SevenNet-0+D3(BJ) (machine-learned potential) run on Ga3Al3N2P4 in Cm, no. 8, +1.6% (010) biaxial strain, out-of-plane dimension fixed finished: elastic strain energy = 5.286 meV atom⁻¹, average in-plane stress (tensile positive) = 2.971 GPa
MACE-MPA-0+D3(BJ) (machine-learned potential) run on Sb2Se3 in Pnma, +1.5% uniaxial strain along [010] finished: mean atomic volume = 27 Å3/atom [lab value: unstrained Sb2Se3 (Pnma): volume = 27.09 Å³/atom (diffraction)]
DFT-LDA run on Ga2S3 in Cc, no. 9, with the lattice vectors of Ga2Se3 finished: calculated E_g (direct) = 1.523 eV [lab value: unstrained Ga2S3 (monoclinic, Cc): band gap = 3.05 eV (single crystal, 300 K, thermoreflectance)]
GW (G0W0 from PBE) run on zinc-blende GaP in F-43m finished: calculated E_g = 2.1 eV [lab value: band gap = 2.26 eV (approximate)]
PBE+D3(BJ) run on Al2Te3 in Cc finished: calculated E_g = 1.2 eV [lab value: Al2Te3 (phase not stated): band gap = 2.5 eV]
DFT (PBEsol) run on MgGeN2 in R3m, no. 160, (0001) plane strained biaxially by -1.6% finished: lattice parameter a = 3.148 Å, c lattice constant = 16.30 Å, crystallographic density D_x = 4.448 g cm⁻³, mean nearest-neighbor separation = 1.864 Å, shortest Mg nearest-neighbour distance = 1.975 Å, distance from magnesium to the furthest atom in its first coordination sphere = 2.140 Å [lab value: unstrained MgGeN2 (Pna21): density = 4.41 g/cm³ (X-ray density, X-ray powder diffraction)]
DFT (PBE) run on Sr2HfTiO6 in Pmm2 (remark: doubtful) finished: directionally averaged hole effective mass (harmonic mean) = 1.402 m_e
DFT (PBE) run on CuNi in P-6m2, no. 187, P = 2.5 GPa finished: lattice parameter a = 2.499 Å, c lattice constant = 4.153 Å, crystallographic density D_x = 9.036 g cm⁻³, mean nearest-neighbor separation = 2.499 Å, shortest Ni nearest-neighbour distance = 2.499 Å, distance from nickel to the furthest atom in its first coordination sphere = 2.529 Å
HSE06@PBE run on Al2PAs in R3m, no. 160, (0001) plane strained biaxially by +2% finished: calculated E_g = 2.1 eV
DFT (PBEsol) run on FeCoB2 in P2_1/m, no. 11, (100) plane strained biaxially by -3% finished: electronic DOS in a window of about ±0.2 eV centered on the Fermi energy = 0.617 states/eV per atom, spin polarization ratio near the Fermi energy = -66.21 %, maximum atom-resolved spin moment = 0.959 Bohr magnetons, elastic strain energy = 22.69 meV atom⁻¹, average in-plane stress (tensile positive) = -16.30 GPa
rigid-ion Morse (force field) run on MgGeO3 in R32, no. 155, (0001) plane strained biaxially by -2.4% finished: elastic strain energy = 15.02 meV atom⁻¹, average in-plane stress (tensile positive) = -10.64 GPa
PBE+D3(BJ) run on Zn2SbI in P3m1 finished: crystallographic density D_x = 5.101 g cm⁻³, mean nearest-neighbor separation = 2.635 Å, lattice parameter a = 4.433 Å, c lattice constant = 7.258 Å, mean distance d_avg of the 4 nearest atoms from the Sb site = 2.562 Å
DFT (PBEsol) run on YSc3GaN5 in I4mm, no. 107, with the lattice vectors of YSc3InN5 (remark: doubtful: the gap is so narrow that the bands may be inverted) finished: electron band mass = 0.20 m_e
MS2 run on AlBN2 in P-6m2, no. 187, P = 1 GPa (remark: doubtful) finished: directionally averaged hole effective mass (harmonic mean) = 1.828 m_e
hybrid DFT (HSE06) run on BaMgHfTiO6 in F-43m, no. 216 finished: calculated E_g (direct) = 2.866 eV
DFT (PBE) run on InTe in I4/mcm, no. 140 finished: mean atomic volume = 34 Å3/atom [lab value: InTe (Fm-3m): volume = 29.22 Å³/atom (diffraction)]